Simulation summary

[hybrid DFT (HSE06)] Sr2CdH6 (#164), at the lattice parameters of Sr2MgH6: calculated lowest direct bandgap = 2.413 eV
[PBE0] Y2ScAlO6 (R-3), +0.8% uniaxial strain along [0001]: calculated lowest direct bandgap = 7.016 eV
[B3PW91] CuHSe (#40): calculated lowest direct bandgap = 1.874 eV, median photon energy of the optical transitions = 5.807 eV
[mBJ] P4Ta2O11 (#2): calculated lowest direct bandgap = 3.361 eV
[PBEsol+D3(BJ)] C4H4As8 (P21/c) (remark: doubtful): calculated lowest direct bandgap = 0.631 eV
[RS-DDH] FrKScAgCl6 (#216): calculated lowest direct bandgap = 6.133 eV, median photon energy of the optical transitions = 12.40 eV
[DFT-PBEsol] BaSrSn2Br12 (#166): calculated lowest direct bandgap = 1.214 eV
[GW (G₀W₀@PBEsol)] rock-salt RbF: calculated lowest direct bandgap = 9.178 eV; vs observed: band gap = 10.3 eV (rock salt, mostly low-temperature values)
[DFT-PBEsol] Sr2BiTaO6 (#38): calculated lowest direct bandgap = 3.579 eV
[GW (G₀W₀@HSE06)] Ti2SnSSe5 (#156), at the lattice parameters of Hf2SnSSe5: calculated lowest direct bandgap = 1.156 eV
[MGGAC] ScBN2 (#156): calculated lowest direct bandgap = 2.446 eV
[rVV10] BiAs5S2Te7 (#8) (remark: doubtful): calculated lowest direct bandgap = 0.353 eV
[hybrid DFT (HSE06)] Li2AlH5 (#123): calculated lowest direct bandgap = 3.123 eV, harmonic mean of the directional hole effective masses = 0.759 m₀
[M06-2X] Ga4Al2AsSb5 (#5): calculated lowest direct bandgap = 3.386 eV
[GW (G₀W₀@PBE)] AgAuCl4 (C2/m), +4.5% uniaxial strain along [001]: calculated lowest direct bandgap = 2.946 eV
[hybrid DFT (HSE06)] MgGeAs2 (I-42d): calculated lowest direct bandgap = 1.492 eV
[hybrid DFT (HSE06)] GaAlPAs (#25), biaxially strained by -3% in the (001) plane: calculated lowest direct bandgap = 2.236 eV
[DSH] Zn4Si3GeO12 (#2), at 5 GPa: calculated lowest direct bandgap = 6.751 eV
[hybrid DFT (HSE06)] SrTiO3 (#160): calculated lowest direct bandgap = 3.781 eV; vs observed: SrTiO3 (perovskite, Pm-3m): smallest direct gap = 3.75 eV (ellipsometry)
[hybrid DFT (HSE06)] Ga3Al2P4Sb (#44), biaxially strained by +3% in the (001) plane: calculated lowest direct bandgap = 1.461 eV, energy relative to the unstrained structure = 15.73 meV per atom, mean in-plane normal stress in the tension-positive convention = 3.646 GPa
[DSH] Mg2AsN3 (Cmce): calculated lowest direct bandgap = 3.646 eV
[optPBE-vdW] MgIn2Se4 (I-4): calculated lowest direct bandgap = 1.246 eV
[HSE03] C10F4N4S4 (#14), at the lattice parameters of C10H4N4S4: calculated lowest direct bandgap = 1.927 eV
[CAM-B3LYP] MgNa2SiSe4 (#121): calculated lowest direct bandgap = 5.580 eV